tetragonal Fe₂PdB₂ (iron palladium boride) (space group P4/mbm) by PBEsol → energy of formation -0.18 eV per atom
tetragonal ScCu₂Si₂ (scandium copper silicide) (space group I4/mmm), point defect Zr_Sc, 1 in 5 by r2SCAN → density of states within about 0.4 eV of the Fermi level 0.229 states/eV per atom
trigonal Nb₃V₂C₂N₃ (space group P3m1), point defect v_Nb (q = 0) (site 3 of 3), 40-atom cell by HSE06 → density of states within about 0.4 eV of the Fermi level 0.297 states/eV per atom
(100)-oriented orthorhombic ordered Sn₀.₅Ge₀.₅O₂ surface (space group Pmmm), 7.6 Å film by HISS → ionization potential 8.39 eV
VNb2TaC4 (space group R-3m), Ge substituting for C (next to 3 Nb and 3 Ta), 1 in 16 by r2SCAN+SOC → density of states within about 0.4 eV of the Fermi level 0.399 states/eV per atom
monoclinic YScTi₂O₇ (yttrium scandium titanium oxide) (space group C2), point defect N_O (site 3 of 4), 14.3% N by HSE06 → calculated widest gap near the Fermi level 2.078 eV, calculated gap between filled and empty levels 1.996 eV, net spin moment of the cell 1 μB, largest spin moment on one atom 0.567 μB
β-Nb₂C, point defect Rh_Nb, 1 in 18 by r2SCAN+SOC → density of states within about 0.4 eV of the Fermi level 0.425 states/eV per atom
Fe (space group P6/mmm), (10-10) surface, 4.5 Å film by SCAN+rVV10 → calculated band gap 0.00 eV [measured: bulk Fe (Im-3m): band gap 0 eV (a metal, no gap)]
monoclinic Y-Pt-In compound Y₂Pt₂In₃ (space group C2/m) by r2SCAN → lattice constant a 10.42 Å, lattice constant b 4.364 Å, lattice constant c 7.381 Å, density 9.773 g/cm³, mean distance to the nearest neighbour 2.823 Å, β of the conventional cell 112.5 °
tetragonal Hf-Mn-Ir compound Hf₃Mn₂Ir (space group P4/mmm), point defect Cr_Mn, 1 in 8 by PBEsol → substitution energy 0.67 eV
cubic Ir-In compound IrIn₂ (space group Fm3̄m), point defect Irᵢ (q = 0), 24-atom cell, Ir-rich by LAK (remark: doubtful: it includes the strain energy of another functional's geometry) → defect formation energy -0.01 eV
monoclinic Mg-Ti-Ni compound MgTi₅Ni₆ (space group C2/m) by rVV10 → density of states within about 0.4 eV of the Fermi level 1.079 states/eV per atom